Simulation summary

According to HSEsol, ZrIn3 (space group I4/mmm, #139) has a computed band gap of 0.00 eV. At the HSE06 level, ZrV2N3 (space group R32, #155) shows a computed band gap of 0.00 eV. At the HSE06 level, L12 Pt3Ti (space group Pm-3m, #221) shows a computed band gap of 0.00 eV. According to LDA, Ga2SiTe (space group I-42d, #122) (+2% uniaxial strain along [001], other dimensions held) has a computed band gap of 0.62 eV. According to DD-r2SCANH, InAl3As4 (space group P-43m, #215) has a computed band gap of 2.30 eV. According to r2SCAN+D4, GaCl2I (space group P-1, #2) (at 1 GPa) has a computed band gap of 3.48 eV. At the HISS level, Hf4AsSnN2 (space group P-6m2, #187) shows a computed band gap of 0.00 eV. According to LDA, GeSSe (space group I212121) has a computed band gap of 1.76 eV. At the rev-vdW-DF2 level, GaSc3InN5 (space group Imm2, #44) shows a computed band gap of 1.14 eV. According to HSE03, ScReNi4 (space group F-43m, #216) has a computed band gap of 0.00 eV. According to HISS, MgBi4O8 (space group P-1) has a computed band gap of 2.66 eV. According to HSE06, BeAl2TeSe3 (space group P1, #1) has a computed band gap of 2.73 eV. At the LDA level, Ca3Ag2Al (space group Cmmm, #65) shows a computed band gap of 0.00 eV. At the r2SCAN0 level, AgHg2AlTe4 (space group I-42m, #121) (at 3 GPa) shows a computed band gap of 2.00 eV. According to rMS-RPBEl, LuCu2 (space group Fd-3m, #227) has a computed band gap of 0.00 eV. In the lab, LuCu2 (Imma) shows a band gap of 0 eV (a metal, no gap). According to GW (G0W0@PBE), Na3CuAgAuC6 (space group Cm, #8) has a computed band gap of 2.23 eV.